We ran PBE on TmZrPd₄Sn₂ (space group R3̄m, No. 166) and found that its compression modulus is 122 GPa.

We ran HSE06 on LiFeTcO₄ (space group Imma, No. 74) and found that its average volume per atom is 10.6 A^3/atom.

We ran r²SCAN on Pt₂IrSi (space group C2/m, No. 12) (nonmagnetic calculation) and found that its compression modulus is 252 GPa.

We ran r²SCAN on CoRhPd₆ (space group Fm3̄m, No. 225) and found that its ΔE_f is 0.03 eV per atom.

When Co₇Pt (space group P6̄m2, No. 187) is calculated with PBE, the average volume per atom is 11.6 A^3/atom.

We ran HSE06 on Rb₃AuBr₂ (space group I4/mmm, No. 139) and found that its calculated min. direct gap is 3.46 eV.

When RbAuO (space group I4/mmm, No. 139) is calculated with r2SCAN+rVV10, the modulus of elasticity in shear is 14 GPa and the Young's modulus of elasticity is 36 GPa.

We ran r2SCAN+rVV10 on GdCl₂ (space group P2/c, No. 13) and found that its theoretical density is 4.80 g cm⁻³, its energy above the convex hull of competing phases is 110 meV/atom, its E_coh per atom is 4.61 eV per atom and its density of states at the Fermi energy is 0.18 per eV per atom.

We ran a test of r2SCAN+U's magnetic order (no splitting calculated) on BaMo(PO₄)₂ (space group C2/m, No. 12) and found that its HSE06 mean altermagnetic band splitting is 0.000 eV.

We ran an independent-particle absorption spectrum (PBE, shifted to HSE06's gap) on Ba₃Tm₄O₉ (space group R3, No. 146) (gap: HSE06, wavelength: 589, thickness: 500) and found that its Abbe no. is 39.3.

When BiCuW₂O₈ (space group P1̄, No. 2) is calculated with HSE06, the calculated band gap is 2.37 eV. In the lab, it shows a smallest direct gap of 1.97 eV (triclinic, powder, steady-state photoluminescence).

We ran r2SCAN+rVV10 on BiCuSeCl2 (space group Pnma) and found that its ΔE_f is -0.76 eV per atom.

We ran PBE on BeB₂O₄ (space group I4̄2d, No. 122) and found that its theoretical density is 3.35 g cm⁻³ and its E_coh per atom is 6.46 eV per atom.

We ran r²SCAN on Tl₂Te₃ (space group C2/c, No. 15) and found that its theoretical density is 7.55 g cm⁻³, its energy above the convex hull of competing phases is -6 meV/atom and its E_coh per atom is 2.43 eV per atom. Experimentally, Tl2Te3 (monoclinic, Cc) has a density of 7.988 g/cm³ (X-ray density, X-ray diffraction).

When HgAu₂SiTe₄ (space group I4̄, No. 82) is calculated with HSE06, the calculated band gap is 0.18 eV.

When TmPt₄In (space group F4̄3m, No. 216) is calculated with r²SCAN, the theoretical density is 16.39 g cm⁻³, the energy above the convex hull of competing phases is 115 meV/atom and the density of states at the Fermi energy is 0.59 per eV per atom.

When CdS₂O₇ (space group P2₁2₁2₁, No. 19) (start: r²SCAN) is calculated with G₀W₀@r2SCAN, the lowest direct r2SCAN+G0W0 bandgap is 7.86 eV and the r2SCAN-based G0W0 direct–fundamental gap difference is 0.00 eV.

We ran r2SCAN+rVV10 on Zn₂GaZr₂N₅ (space group R3m, No. 160) and found that its average volume per atom is 12.0 A^3/atom.

When NaAgAl₂S₄ (space group I4̄, No. 82) is calculated with r²SCAN, the magnetic moment is 0.00 μ_B/atom.

We ran r²SCAN on La2Ni2I (space group P2/m) (no spin) and found that its average volume per atom is 26.6 A^3/atom.

We ran r2SCANh on AgF₃ (space group R3̄c, No. 167) and found that its calculated band gap is 1.96 eV.

We ran r2SCAN+U on Na₂Li₂Cr₃F₁₂ (space group P4₂/n, No. 86) (remark: the magnetic order is undecided) and found that its magnetic moment is 0.53 μ_B/atom.

We ran PBE on CaPdPb (space group P6̄2m, No. 189) and found that its theoretical density is 8.16 g cm⁻³, its energy above the convex hull of competing phases is -38 meV/atom, its E_coh per atom is 3.47 eV per atom and its density of states at the Fermi energy is 0.50 per eV per atom.

When BiPt4Te3 (space group Imm2) is calculated with r²SCAN, the theoretical density is 12.82 g cm⁻³, the energy above the convex hull of competing phases is 137 meV/atom, the E_coh per atom is 4.20 eV per atom and the density of states at the Fermi energy is 0.42 per eV per atom.

When LiSi₂BO₆ (space group P1, No. 1) is calculated with r²SCAN, the calculated band gap is 6.77 eV.

We ran r²SCAN on YCo2P2 (space group I4/mmm) and found that its average volume per atom is 13.7 A^3/atom.

When NaFeP (space group P4/nmm, No. 129) is calculated with r2SCAN+rVV10, the ΔE_f is -0.47 eV per atom.

We ran HSE06 on CdZn(OH)₄ (space group Cc, No. 9) and found that its calculated band gap is 3.83 eV.

When FeCo₂P₂ (space group C2/m, No. 12) is calculated with PBE, the ΔE_f is -0.29 eV per atom.

When Fe₂Cr₃O₁₂ (space group R32, No. 155) (element: Li) is calculated with r2SCAN+U, the avg. E_bind of interstitial Li is 3.23 eV per atom, the average Li intercalation voltage is 3.23 V, the volumetric swelling on lithium uptake is -2.3 %, the inserted Li per f.u. is 1 and the energy above competing phases after full Li insertion is 74 meV/atom.

When Rb2CuMnCl6 (space group C2) is calculated with r2SCAN+U+rVV10, the magnetic moment is 0.00 μ_B/atom.

We ran r²SCAN on Os2Al (space group I4/mmm) and found that its average volume per atom is 13.7 A^3/atom.